DFT results

According to rVV10, Hf4Ni4BiSb3 (space group No. 42) has a volume of 21.8 Å³/atom.
According to SevenNet-l3i5 (machine-learned potential), Hf4MgC2As (space group No. 187) (+0.8% axial strain in the [0001] direction) has a volume of 17.3 Å³/atom.
At the rVV10 level, Ca6SO2Br6 (space group No. 162) shows a volume of 25.0 Å³/atom.
At the GGA-PBEsol level, Fe5CoNi (space group No. 160) ((10-10)-plane biaxial strain: +3%) (remark: doubtful: the cells may be in different spin or electronic states, so their differences needn't come from the stated change) shows a volume of 10.6 Å³/atom.
At the r2SCAN meta-GGA level, BAl2N2As (space group No. 156) shows a volume of 11.7 Å³/atom.
According to r2SCAN+SOC, Ag3Al5 (space group No. 47) has a volume of 16.5 Å³/atom.
According to r2SCAN meta-GGA, CuInGe2O6 (space group No. 146) has a volume of 10.8 Å³/atom.
At the PET-MAD-S 1.6 (machine-learned potential) level, AuTePSe (space group No. 160) shows a volume of 26.7 Å³/atom.
According to MACE-MPA-0 (machine-learned potential), Hf2ZrNi4Si4 (space group No. 71) has a volume of 14.2 Å³/atom.
At the GGA-PBEsol level, V5Pt (space group No. 12) shows a volume of 13.2 Å³/atom.
At the GGA-PBEsol level, NaLi2MoO4 (space group No. 121) shows a volume of 11.6 Å³/atom.
According to rev-vdW-DF2, MoH3F3 (space group R3m) (at 4 GPa) has a volume of 8.0 Å³/atom.
According to r2SCAN meta-GGA, La2OsRu2Ni (space group No. 12) has a volume of 18.4 Å³/atom.
According to HSE06 hybrid DFT, Ca2CdPBi (space group No. 36) has a volume of 27.2 Å³/atom.
According to GGA-PBEsol, Sr6In2O (space group Fm-3m) (-1% uniaxial strain along [111]) has a volume of 32.4 Å³/atom.
According to r2SCAN meta-GGA, In4CuO7 (space group C2/m) has a volume of 13.6 Å³/atom.
In experiments on C4H6N6O3 (C2/c), the volume is 9.76 Å³/atom (100 K, diffraction). At the r2SCAN+D3(BJ)-ATM level, C4H6N6O3 (space group No. 15) shows a volume of 9.5 Å³/atom.
At the r2SCAN meta-GGA level, Sc4ZrCd5 (space group No. 123) shows a volume of 21.8 Å³/atom.
In experiments on AlSb (F-43m) at ambient pressure, the volume is 28.86 Å³/atom (diffraction). According to GGA-PBEsol, AlSb (aluminium antimonide) (space group No. 166) (under 6 GPa) has a volume of 20.5 Å³/atom.
At the r2SCAN meta-GGA level, Sc2HfNiCu2Al3 (space group No. 38) shows a volume of 16.1 Å³/atom.
According to r2SCAN meta-GGA, Pt5Pd2Zn (space group No. 139) ((100)-plane biaxial strain: -2.4%) has a volume of 14.7 Å³/atom.
According to SOGGA, Rb2SiSb2 (space group No. 72) ((010)-plane biaxial strain: +0.5%) has a volume of 38.1 Å³/atom.
At the rev-vdW-DF2 level, AlB2N3 (space group C2/m) (at 1 GPa) shows a volume of 10.0 Å³/atom.
According to GGA-PBEsol, CrPt12Zn3 (space group No. 123) has a volume of 14.5 Å³/atom.
At the r2SCAN meta-GGA level, Ag2Sn (space group Cmcm) shows a volume of 19.8 Å³/atom.
According to PET-OMat-S (machine-learned potential), CdHfN2 (space group I41/amd) has a volume of 12.9 Å³/atom.
At the PET-MAD-S 1.6 (machine-learned potential) level, Sn3Ge6Si5 (space group No. 160) shows a volume of 24.3 Å³/atom.
At the r2SCAN+D3(BJ) level, Sn3S2Se4 (space group No. 164) (P-3m1-ordered, unlike-pair fraction 17%) shows a volume of 25.2 Å³/atom.
According to HSE06 hybrid DFT, NiCo3Ge3Si (space group No. 146) ((10-10)-plane biaxial strain: -0.8%) has a volume of 11.5 Å³/atom.
According to r2SCAN meta-GGA, Sr3CaAu6Ag2 (space group F222) (at 1 GPa) has a volume of 24.5 Å³/atom.
At the r2SCAN meta-GGA level, CdPb4S4Se (space group No. 160) (+2.25% axial strain in the [11-20] direction) shows a volume of 26.0 Å³/atom.
At the DFT-LDA level, ZrSe2 (zirconium(IV) selenide) (space group No. 29) shows a volume of 22.0 Å³/atom.